Calculated properties

* AuGaS2 [R-3m], As substituting for S, 1 in 14: r2SCAN+rVV10 energy of substitution 2.20 eV
* Ti4AgZn [P4/mmm], (110) surface, 6.2 Å film: DFT-PBEsol vacuum work function 4.22 eV
* CsRhSe2 [#164]: DFT-PBEsol C13 33.83 GPa, C33 98.54 GPa, C44 27.51 GPa, polycrystalline Poisson's ratio ν (Hill average) 0.276, longitudinal sound velocity v_l (polycrystalline) 3.895 km/s, polycrystalline shear wave velocity 2.166 km/s
* LaNi4In6 [#121], (100) surface, 10.0 Å thick: r2SCAN+rVV10 (remark: doubtful: it includes the strain energy of another functional's geometry) surface energy 1.61 J/m2
* NiBi [Cmcm]: DFT-PBEsol density of states within about 0.2 eV of the Fermi energy 0.602 states/eV per atom, average Fermi velocity 5.494 10⁵ m/s
* WSi [#129], (110) surface, 11.2 Å thick: DFT-HSE06 vacuum work function 4.57 eV
* BaAlGeF [#129], (101) surface, 15.5 Å thick: DFT-r2SCAN mean NN distance 2.560 Å, vertical distance between the film's topmost and bottommost nuclei 14.63 Å, minimum nearest-neighbour distance 2.477 Å
* Pd2AgCu9Sn4 [#6], copper-site gold (site 3 of 9), 1 in every 18 substituted: DFT-HSE06 density of states within about 0.4 eV of the Fermi energy 0.240 states/eV per atom
* Mg4Sc3Ag [P4/mmm]: AM05 density of states within about 0.4 eV of the Fermi energy 0.871 states/eV per atom
* BaIrO2 [#63]: DFT-r2SCAN ΔH_f -1.76 eV/atom
* Sn2GeSi2 [#12], germanium-site indium, 1 in every 6 substituted: r2SCAN+rVV10 energy of substitution 0.66 eV
* coesite (silica) [#15]: SevenNet-l3i5 (machine-learned potential) ΔH_f -2.76 eV/atom [experiment: formation enthalpy = -906.9 kJ/mol, or -3.1331 eV/atom (coesite, 298 K)]
* tantalum disulfide, 2D sheet: DFT-HSE06 density of states within about 0.4 eV of the Fermi energy 0.370 states/eV per atom
* monoclinic yttrium oxide [#12]: SevenNet-0 (machine-learned potential) V/N 14.1 Å3/atom [experiment: Y2O3 (Ia-3): volume = 14.89 Å³/atom (diffraction)]
* TiWCoPt [#47]: DFT-PBEsol density of states within about 0.4 eV of the Fermi energy 0.876 states/eV per atom
* Mg2Ga5 [#139], magnesium-site indium, 1 in every 12 substituted: PET-OMat-S (machine-learned potential) energy of substitution 0.80 eV
* Pb3SnS4 [#12], (010) surface, 4.1 Å thick: DFT-PBEsol E_vac − E_VBM 4.77 eV
* CaIrNiP2 [#119], (100) surface, 3.9 Å thick: DFT-r2SCAN density of states within about 0.2 eV of the Fermi energy 0.621 states/eV per atom
* ScGeTe3 [#11], 2D sheet, 1-layer slab: DFT (LDA) (remark: doubtful: it includes the strain energy of another functional's geometry) ΔH_f -0.54 eV/atom
* cadmium fluoride [#136], cadmium-site gallium, 1 in every 8 substituted: vdW-DF2 (remark: doubtful: it includes the strain energy of another functional's geometry) energy of substitution 0.42 eV
* HfZr2Cu [#123]: MACE-MPA-0 (machine-learned potential) min. optical phonon freq. at Γ (imag. as negative) 88.37 cm⁻¹
* Ba3RuFe2O9 [#164]: SevenNet-0 (machine-learned potential) Voigt–Reuss–Hill shear modulus 41.18 GPa, E_Hill 110.1 GPa, C11 198.8 GPa, C12 81.23 GPa, C13 60.08 GPa, C33 212.0 GPa
* beta-molybdenum disilicide [#180], silicon-site magnesium, 1 in every 18 substituted: DFT-HSE06 (remark: doubtful: it includes the strain energy of another functional's geometry) energy of substitution 1.15 eV
* AgCu8Se6 [#148], neutral native copper interstitial, 30-atom host supercell: DFT-r2SCAN greatest distance moved by any host atom 0.223 Å
* In7AlP7As [#6], neutral phosphorus monovacancy (site 6 of 7), 32-atom simulation cell, with respect to the elemental phases: DFT-PBEsol defect formation energy 2.39 eV
* Ti2Zr2MoC5 [#160]: r2SCAN+rVV10 density of states within about 0.4 eV of the Fermi energy 0.241 states/eV per atom
* Sr3Ca4Zn [#123]: DFT-PBEsol (remark: without LO-TO splitting) ω_max(Γ) 178 cm⁻¹
* 2H-niobium diselenide [#194], niobium-site titanium, 1 in every 8 substituted: vdW-DF-cx density of states within about 0.4 eV of the Fermi energy 0.729 states/eV per atom, near-E_F spin polarization 1.39 %, M_tot per cell 0.609 Bohr magnetons, largest on-site spin moment 0.200 Bohr magnetons
* Pd14CuBi [#38], neutral copper antisite on the palladium site (site 6 of 7), 32-atom host supercell: DFT-r2SCAN average outward displacement of the defect's nearest neighbors -0.029 Å, greatest distance moved by any host atom 0.059 Å
* HfZr2 [#63], (001) surface, 10.1 Å thick: DFT-PBEsol density of states within about 0.2 eV of the Fermi energy 1.423 states/eV per atom
* NaBa3BiO6 [#167], oxygen-site nitrogen, 1 in every 24 substituted: DFT-r2SCAN energy of substitution 5.06 eV
* Sr2CrNbO6 [#12]: PBEsol+DMFT (remark: not the ground state) largest screened d-shell local moment in the paramagnetic phase 2.869 Bohr magnetons, instantaneous d-shell moment (maximum over sites) 3.030 Bohr magnetons